Calculated properties

According to DFT-PBE, a (010)-oriented Ga3Al2As4Sb surface (Imm2) (8.3 Å slab) has a specific surface energy of 0.56 J/m2.
According to RPBE, a (001)-oriented TiGeSi surface (C2/c) (10.7 Å slab) has a vacuum work function of 3.72 eV.
At the DFT-HSE06 level, the (11-20) surface of Cd2HgSeTe2 (P3m1) (6.7 Å film) shows a calculated minimum vertical band gap of 1.938 eV.
According to DFT-PBE, AlIn3 (Pm-3m) (remark: doubtful) has a D(E) averaged from about 0.4 eV below to about 0.4 eV above E_F of 0.497 states/eV per atom.
At the optB88-vdW level, a neutral vacancy on the carbon sublattice in B1 NbC (54-atom simulation cell, Nb-rich chemical potentials) (remark: doubtful: it includes the strain energy of another functional's geometry) shows a defect formation enthalpy ΔH_f of -1.02 eV.
According to DFT-PBEsol, a (11-20)-oriented Cd2AsCl surface (R3m) (6.6 Å slab) has an average nearest-neighbor distance ⟨d_NN⟩ of 2.513 angstrom, a slab thickness d between the centres of the outermost atoms of 5.075 angstrom and a closest atom–atom distance of 2.459 angstrom.
According to DFT-PBE, Ba2Sr3Ta2Nb2O15 (P3m1) has a directional harmonic mean hole mass ⟨1/m_h*⟩⁻¹ of 1.443 m_e.
At the DFT-PBEsol level, a (100)-oriented CeAgSb2 surface (P4/nmm) (6.5 Å slab) shows a net spin moment of 0.12 μ_B/atom.
At the PET-OMat-S (machine-learned potential) level, Sb substituting for Mn in MnSe (R-3m) (1 in 14) shows a substitutional energy of 1.11 eV.
Measurements on undoped AgInS2 (phase not stated) find a band gap of 1.95 eV. At the PBE0@PBE level, a neutral vacancy on the sulfur sublattice in AgInS2 (Fdd2) (-1% biaxial strain in the (110) plane, 32-atom supercell) shows a calculated widest gap in the density of states around E_F of 2.227 eV and a calculated gap between the highest occupied and lowest unoccupied levels of 2.227 eV.
According to DFT-PBEsol, a (100)-oriented Co2InSb surface (C2/m) (6.0 Å slab) has a specific surface energy of 1.43 J/m2.
At the DFT-r2SCAN level, SnC (P3m1) shows a D(E) averaged from about 0.4 eV below to about 0.4 eV above E_F of 0.076 states/eV per atom.
According to DFT-PBE, neutral interstitial hydrogen in rock salt TiN (32-atom simulation cell, N-rich chemical potentials) has a defect formation enthalpy ΔH_f of 2.40 eV.
According to DFT-PBEsol, a sulfur atom occupying a nitrogen lattice site (next to 2 Hf and 4 Ti) in HfTiN2 (Pmmm) (+0.5% equibiaxial strain in (100) ∥ cubic {110}, replacing 1 in every 16) has a length of lattice vector a of 3.128 angstrom, a lattice parameter b of 3.111 angstrom, a c-axis length of 4.389 angstrom, an average distance from the dopant site to its 6 nearest neighbors of 2.405 angstrom and a relative change in volume per atom of 1.505 %.
According to LAK, IrAl (R-3m) (remark: doubtful) has a D(E) averaged from about 0.4 eV below to about 0.4 eV above E_F of 0.217 states/eV per atom.
At the DFT-PBEsol level, TaHgS2 (R-3m) shows a length of lattice vector a of 3.293 angstrom, a c-axis length of 26.42 angstrom, a density ρ of 8.947 g/cm³, an average nearest-neighbor distance ⟨d_NN⟩ of 2.667 angstrom and a closest atom–atom distance of 2.459 angstrom.
According to DFT-PBE, a (100)-oriented Sr4PdPb surface (Pmn2_1) (8.0 Å slab) has an E_vac − E_CBM of 2.65 eV.
At the PBE+D3(BJ) level, a neutral Sb vacancy in BiSbN2F2 (C2/c) (24-atom cell) shows a total spin magnetic moment of the cell of 4.999 Bohr magnetons and a largest local spin magnetic moment μ_spin of 0.728 Bohr magnetons.
At the DFT-PBE level, a (010)-oriented Ba2LaNbO6 surface (C2/m) (6.1 Å slab) shows an average nearest-neighbor distance ⟨d_NN⟩ of 2.146 angstrom, a slab thickness d between the centres of the outermost atoms of 4.994 angstrom and a closest atom–atom distance of 1.842 angstrom.
According to DFT-PBEsol, a neutral vacancy on the indium sublattice in CuAu-I ordered InGaAs2 (pure-element reservoirs, 32-atom supercell) (remark: doubtful) has a defect formation enthalpy ΔH_f of 3.12 eV.
At the DFT-PBEsol level, Si3GeSn2 (Imm2) shows an atomic volume of 24.8 A^3/atom.
In the lab, undoped ThO2 (fluorite (cubic), Fm-3m) shows a band gap of 5.4 eV (single crystal, spectroscopic ellipsometry). According to DFT-r2SCAN, a nitrogen atom occupying an oxygen lattice site in ThO2 (Fm-3m) (1 out of 16) has a calculated widest gap in the density of states around E_F of 4.144 eV and a calculated gap between the highest occupied and lowest unoccupied levels of 0.000 eV.
At the DFT-PBEsol level, a neutral vacancy on the chlorine sublattice (7-fold site) in CsKCl2 (P2_1/m) (pure-element reservoirs, 32-atom supercell) shows a defect formation enthalpy ΔH_f of 4.24 eV.
At the DFT-PBE level, a neutral cadmium-on-magnesium antisite defect in MgCdF4 (P4/mmm) (pure-element reservoirs, 24-atom supercell) shows a defect formation enthalpy ΔH_f of 3.55 eV.